Simulation summary

## Li2Mg3As2S in P4/mmm, Si substituting for As, 1 in 8
DFT (PBE) results
substitution energy: 1.88 eV

## AlIn₄P₂As₃(100) slab in I4̄m2, tetragonal, slab thickness = 8.4 Å
PBEsol0 results
CBM depth below vacuum: 3.47 eV

## ordered Sc₀.₅Al₀.₅N(101) slab in I4₁/amd, tetragonal, slab thickness = 7.7 Å
DFT (PBEsol) results
nearest-neighbor distance averaged over all atoms: 1.971 angstrom
separation of the film's two opposite outermost atomic planes: 6.832 angstrom
closest atom–atom distance: 1.914 angstrom

## tiemannite (mercury selenide), (110) facet, slab thickness = 4.3 Å
rSCAN results
remark: doubtful: it includes the strain energy of another functional's geometry
specific surface energy: 0.16 J/m2

## HfZrTaSe6 in Cm, sheet, 2 layers
optB86b-vdW results
density of states N(E) averaged over approximately E_F ± 0.2 eV: 0.327 states/eV per atom

## VScSi₄, (110) surface slab, about 8 Å thick, orientation given in the ordered crystal's axes, with lanthanum in place of the outermost scandium
DFT (LDA) results
remark: doubtful: the cells may differ in a second way, such as a distortion that only some of them made, so their differences needn't come from the stated change
workfunction: 3.71 eV

## HfZrS₂Se₂ in P3̄m1, trigonal, chlorine at the sulfur position (Cl_{S}), 1 out of 8
HSEsol results
remark: doubtful
total magnetic moment per cell: 0.499 μ_B
largest local magnetic moment (spin contribution): 0.076 μ_B

## NiCoB₂(100) slab in Pmn2₁, orthorhombic, slab thickness = 8.9 Å
DFT (PBEsol) results
nearest-neighbor distance averaged over all atoms: 1.922 angstrom
separation of the film's two opposite outermost atomic planes: 7.380 angstrom
closest atom–atom distance: 1.773 angstrom

## Ga₂MgP₂ in P6₃/mmc, hexagonal
DFT (PBEsol) results
density of states N(E) averaged over approximately E_F ± 0.4 eV: 0.082 states/eV per atom

## Au₃Sc(0001) slab in P6₃/mmc, hexagonal, slab thickness = 9.6 Å
DFT (PBE) results
remark: doubtful
density of states N(E) averaged over approximately E_F ± 0.2 eV: 0.677 states/eV per atom

## AlGa₂NAs₂ in Pm, monoclinic
DFT (PBE) results
a: 6.552 angstrom
unit cell dimension b: 3.747 angstrom
cell length c: 9.188 angstrom

## ordered Hf₀.₂₅Ti₀.₇₅N in R3̄m, rhombohedral, neutral missing titanium atom (v_{Ti}) (site 1 of 2), 32-atom supercell, referenced to the pure elements
DFT (r2SCAN) results
formation energy E_f: 3.42 eV

## Al₃P₂As(112̄0) slab in P3m1, trigonal, slab thickness = 7.8 Å
DFT (LDA) results
remark: doubtful: it includes the strain energy of another functional's geometry
specific surface energy: 1.02 J/m2

## rutile TiO2 in P42/mnm, (100) surface, 4.6 Å film
DFT (r2SCAN) results
VBM depth below vacuum: 8.39 eV
measured: TiO2 (P42/mnm): ionisation energy = 8.2 eV ((110) face)

## In2GaAlSb2As2 in Cm
PET-OMAD-S (machine-learned potential) results
Hill shear modulus: 25.05 GPa
Young's modulus E in the Hill approximation: 64.55 GPa
highest Γ-point phonon frequency of the simulation cell: 322.1 cm^-1
ΔE_mix vs. Cm In₂GaAlSb₄ and Cm In₂GaAlAs₄: 14.97 meV per atom

## HgLa in P4/mmm, tetragonal, aluminum at the mercury position (Al_{Hg}), +3% biaxial strain in the (001) plane, 1/16 doping
DFT (PBEsol) results
density of states N(E) averaged over approximately E_F ± 0.4 eV: 1.120 states/eV per atom

## MoNb(010) slab in Cmmm, orthorhombic, slab thickness = 4.5 Å
DFT (PBEsol) results
nearest-neighbor distance averaged over all atoms: 2.639 angstrom
separation of the film's two opposite outermost atomic planes: 2.270 angstrom
closest atom–atom distance: 2.524 angstrom

## FeAs2 in Pnnm, (010) surface, 15.0 Å film
WC results
remark: doubtful
theoretical energy band gap: 0.00 eV
measured: bulk FeAs2 (marcasite, Pnnm): band gap = 0.2 eV (single crystal, electrical resistivity)

## NiPtCoFe₃(010) slab in Amm2, orthorhombic, slab thickness = 5.6 Å
DFT (r2SCAN) results
workfunction: 4.64 eV

## In4Sb3P in P-43m
PET-MAD-S 1.6 (machine-learned potential) results
volume per atom: 32.4 Å^3/atom

## MoTiS₂Te₂ in P6̄m2, hexagonal
rev-vdW-DF2 results
remark: doubtful
density of states N(E) averaged over approximately E_F ± 0.4 eV: 0.597 states/eV per atom

## ZnCr2O2Se2 in Cm, Bi substituting for Se (site 2 of 3), 1 in 8
DFT (r2SCAN) results
remark: doubtful: it includes the strain energy of another functional's geometry
substitution energy: 2.68 eV

## ordered Sn₀.₂₅Si₀.₂₅Ge₀.₅ in Pm, monoclinic, neutral silicon self-interstitial (Siᵢ), supercell of 24 atoms
DFT (r2SCAN) results
largest displacement of a host atom: 2.117 angstrom

## Cd2Zn2SeTe3 in R3m, (11-20) surface, 6.7 Å film
DFT (PBE) results
specific surface energy: 0.24 J/m2

## alpha-germanium telluride in R3m, rhombohedral, neutral missing germanium atom (v_{Ge}), 32-atom simulation cell, Te-rich chemical potentials
optB88-vdW results
formation energy E_f: 0.76 eV

## ordered Ta₀.₂₅Nb₀.₇₅P in C2, monoclinic
MACE-MPA-0 (machine-learned potential) results
bulk modulus K: 208 GPa

## GeFe₂O₄ in I4₁/amd, tetragonal, indium at the germanium position (In_{Ge}), 1 out of 4
DFT (PBEsol) results
a: 5.955 angstrom
cell length c: 8.440 angstrom
doped-site bond distance d_avg, averaged over the 4 nearest neighbours: 2.043 angstrom
change in average atomic volume: 3.104 %

## GaTlGe₂Te₂ in R3m, rhombohedral
PET-OMAD-S+D3(BJ) (machine-learned potential) results
volume per atom: 27.7 Å^3/atom

## InMg₂ in P6̄2m, hexagonal
r2SCAN+D3(BJ) results
density of states N(E) averaged over approximately E_F ± 0.4 eV: 0.343 states/eV per atom

## Pt₃S₂Se₄ in C2/m, monoclinic, neutral sulfur self-interstitial (Sᵢ), supercell of 27 atoms
DFT (PBEsol) results
density of states N(E) averaged over approximately E_F ± 0.4 eV: 0.276 states/eV per atom

## MoTaTeSe₃, freestanding sheet
DFT (r2SCAN) results
mixing enthalpy ΔH_mix with respect to TaMoTe₄ and TaMoSe₄ in the same 2D structure: -5.701 meV per atom

## iron diantimonide(001) slab in Pnnm, orthorhombic, slab thickness = 6.2 Å
DFT (PBEsol) results
remark: doubtful
density of states N(E) averaged over approximately E_F ± 0.2 eV: 0.911 states/eV per atom